DFT results

Calculations on S substituting for F (site 1 of 2) in In2TiF6 (C2/m) (1 in 18) with DFT-r2SCAN (remark: doubtful) yield a net spin magnetisation per cell of 1 μ_B.
With DFT-PBEsol, we obtain for bismuth on the antimony site (Bi_Sb) (next to 1 Al and 3 In) in In5AlAs4Sb2 (P1, No. 1) (on 1 of 4 sublattice sites) a substitution energy E_sub of 0.42 eV.
Calculations on the neutral platinum vacancy (V_Pt) (5-fold site) in Ca2ZrPt3Ge4 (P-4m2, No. 115) (supercell size: 30 atoms, reference: pure elements) with DFT-HSE06 (remark: doubtful: it includes the strain energy of another functional's geometry) yield a formation energy of 2.17 eV.
With DFT-PBEsol, we obtain for the (100) surface of PtCu3 (I4/mmm) (7.4 Å film) a vacuum work function of 5.04 eV.
With MGGAC, we obtain for NaCl-type PuP a density of states N(E) averaged over approximately E_F ± 0.4 eV of 1.439 states/eV per atom, a spin polarization P close to the Fermi level of 90.83 % and a largest local magnetic moment (spin contribution) of 4.861 μ_B. As measured, PuP (Fm-3m) has an ordered moment of 0.75 μB (for Pu).
With PBEsol+DMFT, we obtain for Pt2NiAg (P4/mmm, No. 123) a long-time d-shell moment in the paramagnet (maximum over sites) of 0.406 μ_B, a maximum instantaneous local moment of a d shell of 1.070 μ_B and a m*/m_band of 1.495.
Calculations on K2PbGe2Se4 (C2/m, No. 12) with DFT-HSE06 yield a theoretical density of 4.807 g/cm^3, an average nearest-neighbor distance ⟨d_NN⟩ of 2.755 Å, a lattice parameter a of 17.18 Å, a b-axis length of 3.992 Å, a lattice constant c of 8.516 Å and a lattice parameter β (conventional cell) of 118.0 degrees.
With DFT-r2SCAN, we obtain for boron on the carbon site (B_C) (site 1 of 3) in Ge2Si3C3 (Pm, No. 6) (on 1 of 12 sublattice sites) a lattice parameter a of 4.811 Å, a b-axis length of 3.212 Å, a lattice constant c of 6.829 Å, a ⟨d_NN⟩ at the dopant site of 1.671 Å and a relative variation of the volume per atom of 1.283 %.
With DFT-HSE06, we obtain for Ba2TiNbO6 (Fm-3m, No. 225) (remark: doubtful) a density of states N(E) averaged over approximately E_F ± 0.4 eV of 0.178 states/eV per atom.
With DFT-HSE06, we obtain for a neutral phosphorus-on-arsenic antisite (P_As) in La8As3PSe4 (R-3m, No. 166) (calculated in a cell of 32 atoms) a density of states N(E) averaged over approximately E_F ± 0.4 eV of 0.344 states/eV per atom.
With DFT-PBEsol, we obtain for the (010) surface of MgCd2S3 (Cmc21) (3.5 Å film) a surface formation energy of 0.37 J/m^2.
Calculations on GdZnAsO (P4/nmm) with DFT-PBEsol yield a magnetic moment per atom of 1.75 μB per atom.